We ran r2SCAN+rVV10 on Li₃BN₂ [C2/m, #12] (remark: without LO-TO splitting) and found that its highest zone-center phonon is 1727 cm-1. When Cs₂CdGe₄ [Imm2, #44] is calculated with r2SCAN+rVV10 (remark: without LO-TO splitting), the highest zone-center phonon is 272 cm-1. We ran r²SCAN on Tl₂BiInS₄ [P2/m, #10] (remark: without LO-TO splitting) and found that its highest zone-center phonon is 266 cm-1. When Ba₂PbTiO₆ [R3̄m, #166] is calculated with r²SCAN (remark: without LO-TO splitting), the highest zone-center phonon is 723 cm-1. When Sc(CN₂)F [C2/c, #15] is calculated with HSE (remark: without LO-TO splitting), the highest zone-center phonon is 2090 cm-1. We ran r2SCAN+rVV10 on LaTe₂O₅Cl [P1̄, #2] (remark: without LO-TO splitting) and found that its highest zone-center phonon is 786 cm-1. When NaAuS₂ [C2/m, #12] is calculated with r²SCAN (remark: without LO-TO splitting), the highest zone-center phonon is 341 cm-1. When ZnAl₂SiP₄ [Pc, #7] is calculated with r2SCAN+rVV10 (remark: without LO-TO splitting), the highest zone-center phonon is 491 cm-1. We ran r2SCAN+rVV10 on Tl₉SbTe₃S₃ [P1, #1] (remark: without LO-TO splitting) and found that its highest zone-center phonon is 281 cm-1. When Ga₂GeS [I4̄2d, #122] is calculated with r²SCAN (remark: without LO-TO splitting), the highest zone-center phonon is 299 cm-1. We ran r2SCAN+rVV10 on SrPbI4 [P2/c] (remark: without LO-TO splitting) and found that its highest zone-center phonon is 121 cm-1. When PbPt(CN)₄ [P2/c, #13] is calculated with r2SCAN+rVV10 (remark: without LO-TO splitting), the highest zone-center phonon is 2226 cm-1. We ran r2SCAN+rVV10 on CuMg₂SbS₄ [R3m, #160] (remark: without LO-TO splitting) and found that its highest zone-center phonon is 357 cm-1. When Li₃In₃W₂O₁₂ [R3, #146] is calculated with r²SCAN (remark: without LO-TO splitting), the highest zone-center phonon is 881 cm-1. When Tb2Mg3Si3O12 [Iba2] is calculated with r²SCAN (remark: without LO-TO splitting), the highest zone-center phonon is 1021 cm-1. We ran r2SCAN+rVV10 on NaPd2S3 [P63mc] (remark: without LO-TO splitting) and found that its highest zone-center phonon is 338 cm-1. We ran r²SCAN on NaBa₂Nb₃O₁₀ [I4̄m2, #119] (remark: without LO-TO splitting) and found that its highest zone-center phonon is 950 cm-1. We ran r2SCAN+rVV10 on CdI2-type GeI2 [P-3m1] (remark: without LO-TO splitting) and found that its highest zone-center phonon is 175 cm-1. When BaTiO3 (tetragonal perovskite, P4mm) is measured, the highest zone-centre phonon is 520 cm⁻¹ (powder, 300 K, Raman spectroscopy). When BaTiO₃ [C222₁, #20] is calculated with r²SCAN (remark: without LO-TO splitting), the highest zone-center phonon is 782 cm-1. We ran r2SCAN+rVV10 on KAuSe [Cmcm] (remark: without LO-TO splitting) and found that its highest zone-center phonon is 235 cm-1. When LiLa₂SbO₆ [R3̄, #148] is calculated with GGA-PBEsol (remark: without LO-TO splitting), the highest zone-center phonon is 664 cm-1. When AgCd₂InS₄ [Pmn2₁, #31] is calculated with r²SCAN (remark: without LO-TO splitting), the highest zone-center phonon is 319 cm-1. When SrSnP₂Se₆ [P2₁, #4] is calculated with r2SCAN+rVV10 (remark: without LO-TO splitting), the highest zone-center phonon is 478 cm-1. We ran r2SCAN+rVV10 on KI₂O₅F [P2₁, #4] (remark: without LO-TO splitting) and found that its highest zone-center phonon is 853 cm-1.